{"compound": "potassium nickel(IV) periodate", "space_group": "P312", "method": "r²SCAN+U", "formation energy from the elements [eV per atom]": -0.87}
{"compound": "(110)-oriented L21 Co₂NbGa surface", "method": "r²SCAN+rVV10", "E_surf [J/m^2]": 2.78}
{"compound": "NaAgAl2Se4", "space_group": "I-4", "method": "DD-r²SCANH with spin-orbit coupling", "theoretical band gap [eV]": 3.47}
{"compound": "BaPd2Sb2", "space_group": "I4/mmm", "system": "(116) surface", "method": "DFT-r2SCAN", "E_surf [J/m^2]": 0.61}
{"compound": "WRu₃", "space_group": "P6₃/mmc", "system": "point defect Vac_Ru⁰", "method": "DFT-r2SCAN", "change in total cell magnetization due to one vacancy [μ_B]": 0.00}
{"compound": "Gd₃SnO", "space_group": "Pnma", "method": "DFT-r2SCAN", "elongation of the Wulff shape": 1.05, "flatness of the minimum-surface-energy crystal shape": 1.01, "area fraction of the dominant facet family in the Wulff shape [%]": 26, "area-averaged γ of the equilibrium crystal shape (ECS) [J/m^2]": 0.834, "formation energy at a particle size of 5 nm [eV per atom]": -1.444, "equilibrium morphology sphericity": 0.95}
{"compound": "SrY2O4", "space_group": "Pnma", "system": "atoms: as cut", "method": "G0W0@r²SCAN", "theoretical G0W0 band gap [eV]": 6.07, "experimental value": "band gap = 6.1 eV (vacuum-ultraviolet reflectance)"}
{"compound": "Sc₂Ni₃Ge₄", "space_group": "Cmce", "method": "DFT-r2SCAN", "formation energy from the elements [eV per atom]": -0.60}
{"compound": "Mg2HgTe3", "space_group": "Cc", "method": "r²SCAN+rVV10", "density [g/cm^3]": 5.17, "formation energy with respect to competing phases [meV per atom]": 12, "E_coh [eV per atom]": 2.69}
{"compound": "BaMg₂(AsO₄)₂", "space_group": "R-3", "method": "DFT-r2SCAN", "formation energy from the elements [eV per atom]": -2.35}
{"compound": "Pd₁₅AuSb₄", "space_group": "P4/mmm", "method": "DFT-r2SCAN", "cell volume per atom [A^3/atom]": 16.1}
{"compound": "Zr₁₅GeO₃₂", "space_group": "P1", "method": "r²SCAN0", "cell volume per atom [A^3/atom]": 11.0}
{"compound": "silicon diselenide", "space_group": "P2₁/c", "system": "point defect Sn_Se", "method": "the study of a defect (r²SCAN+rVV10, against HSE06's band edges)", "ΔEf of the defect at midgap under optimal growth conditions for its formation [eV]": 1.72}
{"compound": "tin niobate", "space_group": "C2/c", "method": "DFT-r2SCAN", "cell volume per atom [A^3/atom]": 13.0, "experimental value": "volume = 12.87 Å³/atom (diffraction)"}
{"compound": "Hf₂S₃", "space_group": "C2/m", "method": "DFT-r2SCAN", "formation energy from the elements [eV per atom]": -1.77}
{"compound": "rock-salt PbTe", "space_group": "Fm-3m", "system": "elements: metals", "method": "r²SCAN+rVV10", "lowest antisite pair formation energy [eV]": 2.87}